OFR2 predicts that Hg$_2$B (P$\bar{3}$m1, #164) has a volume of 18.5 A^3/atom.
PBEsol predicts that Pb2AlNbO6 (P4/mmm) (remark: without LO-TO splitting) has a highest optical phonon frequency at Γ of 714 cm-1.
r2SCAN predicts that MgScIrCu (F$\bar{4}$3m, #216) has an elastic stiffness constant C$_{44}$ of 66.78 GPa, a Voigt-Reuss-Hill Poisson ratio ν$_{VRH}$ of 0.344, an aggregate compressional wave velocity V$_P$ of 4.636 km s⁻¹, an aggregate shear-wave velocity V$_S$ of 2.259 km s⁻¹ and a Debye temperature from elastic constants of 300.6 K.
PET-MAD-S 1.6 (machine-learned potential) gives chalcopyrite silver indium disulfide (I$\bar{4}$2d, #122) a formation enthalpy of -0.59 eV per atom.
WC gives CdMg3S3Se (Pmm2) a formation enthalpy of -1.24 eV per atom.
r2SCAN predicts that LiSrCuCl$_5$F (P1, #1) has a density of 3.055 g/cc, a mean distance to the closest neighbouring atom of 2.208 angstrom, a unit-cell parameter a of 5.943 angstrom, a cell length b of 5.952 angstrom, a lattice constant c of 6.089 angstrom and a mean separation ⟨d⟩ between fluorine and its 2 closest neighbors of 1.946 angstrom.
PBEsol+DMFT predicts that Hf2SnVO8 (Cmm2) has a largest long-lived d-shell local moment in the paramagnetic state of 1.002 μ_B and a maximum short-time (τ = 0) d-shell moment of 1.524 μ_B.
r2SCAN+rVV10 predicts that MnRh (Pm-3m) has a volume of 13.7 A^3/atom. Experiment gives it a volume of 14.20 Å³/atom (diffraction).
PBEsol gives In$_2$SbGaAlAs$_5$ (Cm, #8) (+3% uniaxial strain along [001]) a volume of 26.6 A^3/atom.
vdW-DF3-opt2 predicts that Ga$_2$S$_2$Se (I4$_1$md, #109) has a theoretical band gap of 2.15 eV.
r2SCAN predicts that InGaPBi (P3m1, #156) has a density of 6.153 g/cc, a mean distance to the closest neighbouring atom of 2.515 angstrom, a unit-cell parameter a of 4.311 angstrom, a lattice constant c of 7.118 angstrom and a ⟨d⟩ from the Bi site to its 4 NNs of 2.747 angstrom.
PBEsol predicts that ordered Ga$_{0.5}$Al$_{0.5}$As (Pmm2, #25) has a B$_0$ of 71 GPa.
HSE06 predicts that Y$_4$HfZrZn$_6$ (C2/m, #12) has a density of electronic states g(E) within roughly 0.4 eV on either side of the Fermi level of 0.656 states/eV per atom and an enthalpy of mixing ΔH$_{mix}$ from the P$\bar{3}$m1 end members Y$_2$ZrZn$_3$ and Y$_2$HfZn$_3$ of -0.346 meV/atom.
PBEsol gives LiNbO3-type lithium metatantalate (+4.5% biaxial strain in the (0001) plane) a lowest zone-center optical phonon frequency (negative if imaginary) of 115.7 cm-1.
r2SCAN gives BC8 elemental silicon (-2.4% biaxial strain in the (001) plane, other dimensions held) (remark: doubtful: the k-mesh, or the interpolation on it, may be too coarse) a mean distance to the closest neighbouring atom of 2.307 angstrom, a shortest Si–X distance (X in the first shell) of 2.307 angstrom and a longest Si–neighbour distance in the first coordination sphere of 2.359 angstrom.
HSE06 predicts that AlBNP (P3m1, #156) (-1% uniaxial strain along [1-100]) has a theoretical direct band gap of 2.232 eV.